Simulation summary

crystal  symmetry  case  functional  computed smallest direct gap [eV]  measured
Ga3AlPAs3  Cm  +2.4% biaxial strain in the (010) plane  GW (G0W0@PBE)  1.383  -
cubic perovskite cesium calcium fluoride  -  biaxially strained by +3% in the (001) plane  HSE06@PBE  8.744  -
rhombohedral MgGeSi2O6  R3  -  rev-vdW-DF2  3.400  -
monoclinic Hg2ZnTe3  C2  -  HSE06@PBE  1.188  -
orthorhombic ordered Ba0.5Sr0.5Hf0.5Ti0.5O3  Pmmm  -2% [001] uniaxial strain  WC  2.388  -
K2ClBr  R-3m  +1% biaxial strain in the (0001) plane, other dimensions held  GW (G0W0@PBE)  7.250  -
trigonal ordered W0.5Mo0.5Se2  P-3m1  -  HSE06@PBE  1.916  W0.5Mo0.5Se2 (alloy, P63/mmc): smallest direct gap = 1.6 eV (80 K, reflectance)
monoclinic GaAlO3  Cm  (001) in-plane biaxial strain of -4.5%, no out-of-plane cell relaxation  HSE06@PBE  5.947  GaAlO3 (alloy, R-3c): band gap = 6.45 eV (film, XPS energy-loss onset)